Simulation summary

| compound | space group | system | method | remark | average volume per atom [Å^3/atom] | expt. |
|---|---|---|---|---|---|---|
| tetragonal tungsten trisulphide | P4/nmm | at 1 GPa | SevenNet-l3i5+D3(BJ) (machine-learned potential) | doubtful: it relaxed to a cell whose proportions differ from the given one's by over 8% | 28.2 | - |
| monoclinic As2 Nb3 P2 Ta1 | Cm | - | PBE | - | 16.8 | - |
| tetragonal Sr-122 | I4/mmm | - | SevenNet-0 (machine-learned potential) | - | 18.4 | volume 19.04 Å³/atom (diffraction) |
| PtNi5Ge2Si4 | Pm | -1.5% biaxial strain in the (010) plane | PBEsol | - | 12.2 | - |
| rhombohedral Mg1 Si2 | R-3m | +1.6% uniaxial strain along [0001] | CHGNet 0.3.0 (machine-learned potential) | - | 19.9 | - |
| tetragonal Nd2 O6 Ti1 Zn1 | P4/mmm | - | rigid-ion Morse (force field) | - | 12.3 | - |
| tetragonal ordered Ta0.5Nb0.5Ga3 | P4/mmm | -1.5% biaxial strain in the (001) plane | PBEsol | - | 15.2 | - |
| orthorhombic Bi2 Mn4 O9 | Pbam | - | PBE+U | - | 14.2 | - |
| tetragonal Ge1 Sc2 Se2 Te2 | I-4m2 | -1% biaxial strain in the (001) plane | r2SCAN | - | 25.8 | - |
| Cu2Sb-type manganese aluminum germanide | - | -3% uniaxial strain along [001] | PBEsol | - | 14.2 | unstrained MnAlGe (P4/nmm): volume 15.15 Å³/atom (diffraction) |
| Ga7AlAs8 | Pm | - | PBEsol | - | 22.7 | - |
| monoclinic Ge1 Si5 | Cm | +1.2% biaxial strain in the (001) plane | PBEsol | - | 22.3 | - |
| rhombohedral Bi8 Se9 | R-3m | - | rev-vdW-DF2 | - | 30.5 | - |
| InBr | Cmcm | at 3 GPa | PET-MAD-S 1.6 (machine-learned potential) | - | 28.5 | InBr (Cmcm) at ambient pressure: volume 32.67 Å³/atom (diffraction) |
| cubic Mo1 Nb1 | Pm-3m | - | r2SCAN | - | 16.7 | - |
| cubic strontium fluoride | - | at 4 GPa | PBE+D4 | - | 15.7 | SrF2 (Fm-3m) at ambient pressure: volume 15.54 Å³/atom (diffraction) |
| hexagonal Co1 Pd1 | P6_3/mmc | - | EAM (force field) | - | 13.2 | - |
| hexagonal silicon carbide | P6_3/mmc | - | revTPSS | - | 8.3 | SiC (R3m): volume 10.33 Å³/atom (diffraction) |
| monoclinic Hf1 Mo1 Si4 Zr2 | Pm | - | r2SCAN | - | 16.5 | - |
| tetragonal Hf1 O6 Sn1 Sr2 | I4/m | - | MACE-MPA-0 (machine-learned potential) | - | 13.8 | - |
| CsCu3O2 | P-3m1 | - | PBEsol+U | - | 20.3 | volume 21.65 Å³/atom (diffraction) |
| CsCl-type ScAg | - | - | LAK | - | 21.2 | volume 19.86 Å³/atom (diffraction) |
| orthorhombic Ge3 Mo2 Si5 Ta2 | Amm2 | - | PBE | - | 14.9 | - |
| Heusler TaCo2Sn | - | - | r2SCAN | doubtful | 14.6 | - |